Calculated properties

NiTi8 (#139) by DFT (PBEsol) => volume 16 Å³ per atom
high quartz (SiO2) by BKS (force field) => volume 14 Å³ per atom [expt.: volume 13.23 Å³/atom (diffraction)]
CdCoSc3 (#194) by MACE-MPA-0 (machine-learned potential) => volume 21 Å³ per atom
In2Te (#194) by r2SCAN-L => volume 33 Å³ per atom
Ga4As3Bi (#38), Imm2-ordered by GFN1-xTB (tight binding) => volume 27 Å³ per atom
ZnO (#156) by rigid-ion Morse (force field) => volume 12 Å³ per atom [expt.: ZnO (P63mc): volume 11.90 Å³/atom (293 K, diffraction)]
CoTaSi (#62) by PET-OMat-S (machine-learned potential) => volume 13 Å³ per atom
Ge5Si4C (#44), (001) plane strained biaxially by +1% by r2SCAN meta-GGA => volume 19 Å³ per atom
Ru5NbGe4 (#123) by DFT (PBEsol) => volume 14 Å³ per atom
Y2Pd12BiAs (I4/mmm) by DFT (PBEsol) => volume 16 Å³ per atom
RuRhPtAl (F-43m) by r2SCAN meta-GGA => volume 14 Å³ per atom
C10H10Br6IN2P (C2/m) by PET-MAD-S 1.6+D3(BJ) (machine-learned potential) => volume 16 Å³ per atom
AlPbZnZr (#47), (001) plane strained biaxially by -2.4% by r2SCAN meta-GGA => volume 19 Å³ per atom
C20H8S2 (#14), external pressure of 1.5 GPa by r2SCAN+D3(BJ)-ATM => volume 10 Å³ per atom [expt.: C20H8S2 (P21/c) at ambient pressure: volume 10.75 Å³/atom (173 K, diffraction)]
Bi2In (#191), [1-100] axis strained uniaxially by +0.8% by r2SCAN meta-GGA => volume 31 Å³ per atom
La2AsN (#166) by r2SCAN meta-GGA => volume 24 Å³ per atom
Nb3ZrSi2 (#42) by SOGGA11 => volume 17 Å³ per atom
Mn5V4 (#139) by PET-OMat-S (machine-learned potential) => volume 12 Å³ per atom
VCsBr6 (#216) by DFT (PBEsol) => volume 35 Å³ per atom
CoMn2Ge (#216), external pressure of 4 GPa by DFT (PBEsol) => volume 11 Å³ per atom
CoAg6Al (P4/mmm) by PET-OMat-S (machine-learned potential) => volume 17 Å³ per atom
BeZn3Se4 (P-43m), -1.5% uniaxial strain along [001] by DFT (PBEsol) => volume 21 Å³ per atom
Cs2UO4 (Cmmm), +1% uniaxial strain along [100] by SG4 => volume 26 Å³ per atom
TaNi4Al5 (P4/mmm), +1.5% biaxial strain in the (001) plane by rMS-RPBEl => volume 13 Å³ per atom
Ga6InN4As3 (#160), (0001) plane strained biaxially by -1% by r2SCAN meta-GGA => volume 16 Å³ per atom
ScPt2Zn (P4/mmm) by r2SCAN meta-GGA => volume 16 Å³ per atom
HfVMo2N2 (Amm2) by MACE-MPA-0 (machine-learned potential) => volume 13 Å³ per atom
FeTa6P2 (#189) by DFT (PBEsol) => volume 15 Å³ per atom
Ta5Mn4Ni (P4/mmm) by DFT-LDA => volume 14 Å³ per atom
Mo2WNb (#225) by MACE-MPA-0 (machine-learned potential) => volume 16 Å³ per atom
Pb2SnSTe2 (#12), C2/m-ordered by r2SCAN meta-GGA => volume 31 Å³ per atom
Bi3SbSeTe5 (#160), (0001) plane strained biaxially by +2% by PET-OMat-S+D3(BJ) (machine-learned potential) => volume 33 Å³ per atom